DFT results

Task: estimate the PBEsol result for AlBN2 in #156 (-3% [11-20] uniaxial strain).
Answer: theoretical energy gap 3.74 eV

Task: estimate the HSE06@PBE result for double perovskite tricalcium tungstate.
Answer: theoretical energy gap 4.98 eV
Measurements on it find a band gap of 3.6 eV (powder, diffuse reflectance).

Q: What does B3LYP give for ordered Si0.5Ge0.5 in #164 (-1.5% [0001] uniaxial strain)?
A: The theoretical energy gap is 1.67 eV.
Experiment gives Si0.5Ge0.5 (alloy, amorphous) an optical gap of 1.45 eV (film, hydrogenated a-Si,Ge:H, about 50 at.% Ge, glow discharge, Tauc plot).

Q: What does HSE06@PBE give for rutile tin(IV) oxide in #136?
A: The theoretical energy gap is 2.72 eV.
As measured, it has a band gap of 3.6 eV (bulk).